Calculations on Ba2O6TiZr (#123) (biaxially strained by -2.25% in the (001) plane, cell otherwise fixed) with DFT (PBE) yield a mean electron effective mass of 0.60 m_e.

Calculations on MoReSe4 (Cm) (-1.2% uniaxial strain along [100]) with SCAN yield a density of states within about 0.2 eV of the Fermi level of 0.404 states/eV per atom.

With DFT (PBE), we obtain for Co4GeAs (P-6m2) a net magnetic moment of 0.21 μB/atom.

Calculations on As2BSc (#8) (-3% biaxial strain parallel to (001)) with DFT (PBE) yield a longest distance from Sc to its first shell of neighbours of 3.343 Å.

With r2SCAN meta-GGA, we obtain for AuPt (#166) (-0.8% biaxial strain parallel to (0001)) a density of states within about 0.2 eV of the Fermi level of 0.488 states/eV per atom and a mean Fermi velocity of 7.405 10⁵ m/s.

With rev-vdW-DF2, we obtain for ordered MoSe0.5Te1.5 (#156) (+0.5% biaxial strain parallel to (0001)) a calculated band gap of 0.54 eV.

With TPSS, we obtain for CaCu5-type Ni5Y a net magnetic moment of 0.24 μB/atom.

Calculations on potassium lutetium sulfide (KLuS2) (#166) with revTPSS yield a hole mass (harmonic mean over directions) of 0.465 m_e.

With DFT (PBEsol), we obtain for HfO4Sn (#65) (-0.5% biaxial strain parallel to (001)) an energy relative to the unstrained cell of 0.756 meV/atom and a mean in-plane stress, positive in tension of -1.751 GPa.

With DFT (PBEsol), we obtain for EuSnSb2 (P3m1) a formation energy of -0.12 eV/atom.

Calculations on CrO3V (#161) with vdW-DF-cx yield a largest spin moment on one atom of 2.219 μB.

Calculations on BiSSbTe2 (#160) with HSE06@PBE yield a calculated band gap of 0.18 eV.

Calculations on a sheet of Se3SnTeZr (in-plane strain: +1.5%, biaxial) with DFT (PBE) yield a density of states within about 0.2 eV of the Fermi level of 0.178 states/eV per atom.

With DFT (PBE), we obtain for CsCl-type CoHf a volume of 15.7 Å³/atom. Experimentally, it has a volume of 15.84 Å³/atom (diffraction).

Calculations on Nb3AsP2 (Cm) (+1.5% biaxial strain in the (001) plane) with DFT (PBEsol) yield a density of states within about 0.4 eV of the Fermi level of 0.285 states/eV per atom, an energy relative to the unstrained cell of 6.435 meV/atom and a mean in-plane stress, positive in tension of 4.473 GPa.

With GFN1-xTB (tight binding), we obtain for α-silicon nitride (+2.4% biaxial strain parallel to (10-10)) a volume of 11.8 Å³/atom. In the lab, unstrained Si3N4 (P31c) shows a volume of 10.49 Å³/atom (diffraction).

Calculations on Bi2Te3-type In2Te3 (R-3m) with PBE+D3(BJ) yield a density of 6.785 g/cm³, a mean distance to the nearest neighbour of 2.951 Å, a lattice constant a of 4.286 Å, a lattice constant c of 28.27 Å and a mean distance from the In site to its 6 nearest neighbours of 3.018 Å. In the lab, it shows a = 4.27, c = 29.65 Å (tetradymite type, high-pressure phase). In the lab, In2Te3 (F-43m) shows a density of 5.78 g/cm³ (300 K).

Calculations on SSeW (#156) with GFN1-xTB (tight binding) yield a hole mass (harmonic mean over directions) of 0.835 m_e.

Calculations on CoMnPdPt (#25) with MACE-MPA-0 (machine-learned potential) (remark: not the ground state; without LO-TO splitting) yield a highest zone-center phonon frequency of 199 cm-1.

Calculations on La2O10Ti3Zn (#119) with DFT (PBE) yield a lattice constant a of 3.841 Å, a lattice constant c of 27.40 Å, a density of 5.313 g/cm³, a mean distance to the nearest neighbour of 1.990 Å, a shortest distance from O to its first shell of neighbours of 1.802 Å and a longest distance from O to its first shell of neighbours of 1.978 Å.

With SevenNet-l3i5 (machine-learned potential), we obtain for SrAl2HfO6 (P4/mmm) a lowest optical phonon at the zone centre (negative if imaginary) of -210.3 cm⁻¹.

Calculations on TiTaCo6 (P4/mmm) (+3% biaxial strain in the (100) plane) with DFT (PBEsol) yield a net magnetic moment of 0.56 μB/atom.

With DFT (PBE), we obtain for high-temperature clinoenstatite (MgSiO3) (C2/c) (+1% biaxial strain in the (010) plane, other dimensions held) (remark: doubtful) a hole mass (harmonic mean over directions) of 2.829 m_e.

Calculations on BFeNi (#46) (-1.2% uniaxial deformation along [010]) with PET-OMat-S (machine-learned potential) yield a volume of 8.9 Å³/atom.

Calculations on Mn3O8Pd2 (#166) with PBE+U yield a volume of 12.2 Å³/atom.

With revPBE, we obtain for 4H-SiC (P63mc) (+1.5% biaxial strain in the (0001) plane) a hole mass (harmonic mean over directions) of 0.591 m_e, an energy relative to the unstrained cell of 7.590 meV/atom and a mean in-plane stress, positive in tension of 7.976 GPa. When unstrained SiC (4H, P63mc) is measured, the hole mass is 1 m_e (density-of-states).

With r2SCAN meta-GGA, we obtain for I6Na2Pd (#139) (remark: doubtful: the gap is so narrow that the bands may be inverted) a mean electron effective mass of 0.10 m_e.

With PET-OMAD-S (machine-learned potential), we obtain for CdHg4S5 (R3m) a shear modulus (Hill average) of 13.80 GPa, a Young's modulus (Hill average) of 38.43 GPa, an elastic constant C11 of 79.33 GPa, an elastic constant C12 of 53.80 GPa, an elastic constant C13 of 44.78 GPa and an elastic constant C33 of 88.83 GPa.

Calculations on CTaV (#156) with DFT (PBE) yield a lattice constant a of 3.025 Å, a lattice constant c of 4.743 Å, a density of 10.77 g/cm³ and a mean distance to the nearest neighbour of 2.097 Å.

With MACE-MPA-0 (machine-learned potential), we obtain for As2AuBaIn (#156) (-1.5% uniaxial deformation along [0001]) a volume of 28.3 Å³/atom.

With rigid-ion Morse (force field), we obtain for α-cristobalite SiO2 (P41212) an energy relative to the anatase structure of -213.6 meV/atom.

With HSEsol, we obtain for SnSi5C6 (P3m1) a calculated smallest direct gap of 3.283 eV.